Experiment gives BN (hexagonal (h-BN), P63/mmc) a smallest direct gap of 6.4 eV (film, 300 K, photocurrent spectroscopy). When r-BN (+4.5% shear strain between [1-100] and [11-20]) is calculated with HSE06, the calculated direct band gap is 6.107 eV.

We ran PET-OMAD-S (machine-learned potential) on Sc<sub>8</sub>Si<sub>2</sub>N<sub>2</sub>Se<sub>3</sub>S [C2/m] (remark: without LO-TO splitting) and found that its highest optical phonon frequency at Γ is 442 cm^-1.

When TmMg<sub>3</sub> [Pm-3m] is calculated with SevenNet-l3i5 (machine-learned potential), the atomic volume is 24.8 Å³/atom.

When MoTaNb<sub>2</sub>W<sub>4</sub> [C2/m] is calculated with r2SCAN, the ⟨d<sub>NN</sub>⟩ (Mo site, 8-fold coordination) is 2.768 Å.

We ran SCAN on BaRuO4 [I41/amd] (remark: doubtful: it includes the strain energy of another functional's geometry) and found that its enthalpy of formation is -1.76 eV/atom.

When Ni<sub>4</sub>N<sub>3</sub> [I4/mmm] (on the lattice of Mn4N3) is calculated with PBEsol, the mean density of states in a window of roughly ±0.2 eV centred on E<sub>F</sub> is 0.809 states/eV per atom.

We ran SevenNet-0+D3(BJ) (machine-learned potential) on NaScS<sub>2</sub> [R-3m] (-1.5% uniaxial strain along [11-20]) and found that its E(ε) − E(0) is 1.183 meV atom⁻¹ and its axial stress under uniaxial loading (tensile positive) is -1.315 GPa.

When Ir<sub>3</sub>Si<sub>2</sub> [P-3m1] (+1% biaxial strain in the (0001) plane) is calculated with MACE-MPA-0 (machine-learned potential), the E(ε) − E(0) is 2.909 meV atom⁻¹ and the avg. in-plane stress (+ = tension) is 3.226 GPa.

We ran r2SCAN on Zr<sub>6</sub>GeSb<sub>2</sub> [P-62c] and found that its enthalpy of formation is -0.72 eV/atom.

We ran r2SCAN on TiNi<sub>2</sub>Si<sub>6</sub> [P-3m1] (-1% biaxial strain in the (0001) plane) and found that its strain along the (0001) plane normal is 0.564 %.

When Mn<sub>2</sub>FeAl [Fm-3m] is calculated with AM05 (remark: not the ground state), the magnetic moment is 1.76 μB per atom.

We ran HSE06 on La<sub>2</sub>NiPdZn [Imm2] and found that its mean density of states in a window of roughly ±0.2 eV centred on E<sub>F</sub> is 0.528 states/eV per atom.

Experiment gives C4H3BrN2 (P21/c) a volume of 12.61 Å³/atom (193 K, diffraction). When C4H3BrN2 [P21/c] is calculated with rVV10, the atomic volume is 12.1 Å³/atom.

We ran HSE06 on Hg<sub>3</sub>Ga<sub>2</sub>O<sub>6</sub> [R-3c] and found that its enthalpy of formation is -0.79 eV/atom.

We ran MACE-MPA-0 (machine-learned potential) on Sc<sub>4</sub>PdPt<sub>3</sub> [R-3m] and found that its lowest q = 0 optical phonon frequency ν<sub>opt</sub> (minus sign if imaginary) is 52.82 cm^-1.

Experimentally, unstrained ZnO (P63mc) has an electron mass of 0.28 m_e (density-of-states). When wurtzite ZnO [P63mc] (+2.25% shear strain between [11-20] and [1-100]) is calculated with TASK, the conduction-band effective mass is 0.25 m0.